Experimentally, Si (Fd-3m) has a Poisson's ratio of 0.223 (isotropic average of measured elastic constants), a microindentation hardness of 1150 kgf/mm², a longitudinal speed of sound of 9101 m/s, a transverse speed of sound of 5.84 km/s (approximate) and a Debye temperature of 645 K (diamond, 300 K). Calculations on diamond cubic Si (space group Fd-3m) with GGA-PBEsol yield a Poisson's ratio ν_H in the Hill approximation of 0.232, a theoretical Vickers hardness (H_v, empirical model) of 9.244 GPa, an aggregate compressional wave velocity V_P of 8.697 km/s, a speed of sound (shear waves, polycrystal) of 5.140 km/s and a Debye temperature from elastic constants of 623.3 K.
With r²SCAN, we obtain for Si5Ge3 (space group P-43m) a Poisson's ratio ν_H in the Hill approximation of 0.203, a theoretical Vickers hardness (H_v, empirical model) of 9.817 GPa, an aggregate compressional wave velocity V_P of 7.018 km/s, a speed of sound (shear waves, polycrystal) of 4.286 km/s and a Debye temperature from elastic constants of 510.6 K.
In experiments on SrTiO3 (Pm-3m), the Poisson's ratio is 0.23, the longitudinal speed of sound is 8.03 km/s (perovskite, isotropic aggregate value), the transverse speed of sound is 4.778 km/s (perovskite, cubic, 298 K, Hill average of single-crystal constants, ultrasonic pulse) and the Debye temperature is 433 K (oxygen-deficient, n-type). Calculations on tausonite (SrTiO3) with PBEsol+U yield a Poisson's ratio ν_H in the Hill approximation of 0.235, an aggregate compressional wave velocity V_P of 8.141 km/s, a speed of sound (shear waves, polycrystal) of 4.790 km/s and a Debye temperature from elastic constants of 692.7 K.
In experiments on LuIn3 (Pm-3m), the Debye temperature is 151 K (AuCu3 type, single crystal, Bloch-Grüneisen fit to resistivity). Calculations on cubic LuIn3 (space group Pm-3m, no. 221) with GGA-PBEsol yield a Poisson's ratio ν_H in the Hill approximation of 0.306, an aggregate compressional wave velocity V_P of 3.305 km/s, a speed of sound (shear waves, polycrystal) of 1.747 km/s and a Debye temperature from elastic constants of 203.9 K.
Calculations on half-Heusler ScNiBi (space group F-43m, no. 216) with PW91 yield a Poisson's ratio ν_H in the Hill approximation of 0.253, an aggregate compressional wave velocity V_P of 4.363 km/s, a speed of sound (shear waves, polycrystal) of 2.507 km/s and a Debye temperature from elastic constants of 303.6 K.
With GGA-PBEsol, we obtain for NaAlGe (space group F-43m) a Poisson's ratio ν_H in the Hill approximation of 0.217, an aggregate compressional wave velocity V_P of 5.365 km/s, a speed of sound (shear waves, polycrystal) of 3.225 km/s and a Debye temperature from elastic constants of 384.8 K.
Calculations on cubic InF3 (space group Pm-3m, no. 221) with BLYP yield a Poisson's ratio ν_H in the Hill approximation of 0.330.
Calculations on cubic Si7C (space group P-43m, no. 215) with GGA-PBEsol yield a Poisson's ratio ν_H in the Hill approximation of 0.238, a theoretical Vickers hardness (H_v, empirical model) of 10.58 GPa, an aggregate compressional wave velocity V_P of 8.991 km/s, a speed of sound (shear waves, polycrystal) of 5.274 km/s and a Debye temperature from elastic constants of 674.5 K.
With r²SCAN, we obtain for cubic CsLiCrO4 (space group F-43m, no. 216) a Poisson's ratio ν_H in the Hill approximation of 0.333, an aggregate compressional wave velocity V_P of 4.295 km/s, a speed of sound (shear waves, polycrystal) of 2.147 km/s and a Debye temperature from elastic constants of 268.4 K.
When GaAs (F-43m) is measured, the Poisson's ratio is 0.24, the microindentation hardness is 7.5 GPa, the longitudinal speed of sound is 5.24 km/s, the transverse speed of sound is 3.35 km/s (single crystal, 300 K, piezoelectrically active shear mode) and the Debye temperature is 360 K (effective value at 300 K). Calculations on zinc blende GaAs with PBE+D4 yield a Poisson's ratio ν_H in the Hill approximation of 0.245, a theoretical Vickers hardness (H_v, empirical model) of 6.471 GPa, an aggregate compressional wave velocity V_P of 4.901 km/s, a speed of sound (shear waves, polycrystal) of 2.847 km/s and a Debye temperature from elastic constants of 332.1 K.
With GGA-PBE, we obtain for zinc-blende SnC (space group F-43m) a Poisson's ratio ν_H in the Hill approximation of 0.217, a theoretical Vickers hardness (H_v, empirical model) of 12.83 GPa, an aggregate compressional wave velocity V_P of 5.974 km/s, a speed of sound (shear waves, polycrystal) of 3.591 km/s and a Debye temperature from elastic constants of 464.8 K.
Measurements on HfC (Fm-3m) find a Poisson's ratio of 0.18 (298 K) and a Debye temperature of 552 K (NaCl type, from elastic constants). Calculations on rock salt HfC (space group Fm-3m, no. 225) with GGA-PBE yield a Poisson's ratio ν_H in the Hill approximation of 0.196, an aggregate compressional wave velocity V_P of 6.201 km/s, a speed of sound (shear waves, polycrystal) of 3.811 km/s and a Debye temperature from elastic constants of 538.9 K.
With GGA-PBEsol, we obtain for cubic LiMgF3 (space group Pm-3m, no. 221) a Poisson's ratio ν_H in the Hill approximation of 0.263, an aggregate compressional wave velocity V_P of 7.220 km/s, a speed of sound (shear waves, polycrystal) of 4.094 km/s and a Debye temperature from elastic constants of 598.2 K.
With r2SCAN+SOC, we obtain for Sr3NBi (space group Pm-3m) a Poisson's ratio ν_H in the Hill approximation of 0.172, an aggregate compressional wave velocity V_P of 4.208 km/s, a speed of sound (shear waves, polycrystal) of 2.648 km/s and a Debye temperature from elastic constants of 284.2 K.
Experimentally, unstrained CaSiO3 (wollastonite, P-1) has a longitudinal speed of sound of 7.48 km/s, a transverse speed of sound of 4.26 km/s and a Debye temperature of 594 K (from elastic constants). Calculations on cubic CaSiO3 (space group Pm-3m, no. 221) (in the PbSiO3 lattice) with revPBE yield a Poisson's ratio ν_H in the Hill approximation of 0.162, an aggregate compressional wave velocity V_P of 8.396 km/s, a speed of sound (shear waves, polycrystal) of 5.330 km/s and a Debye temperature from elastic constants of 789.9 K.
Calculations on cubic MgCr2Te4 (space group Fd-3m, no. 227) (P = 5 GPa) with r2SCAN+rVV10 yield a Poisson's ratio ν_H in the Hill approximation of 0.381, an aggregate compressional wave velocity V_P of 4.168 km/s, a speed of sound (shear waves, polycrystal) of 1.828 km/s and a Debye temperature from elastic constants of 208.4 K.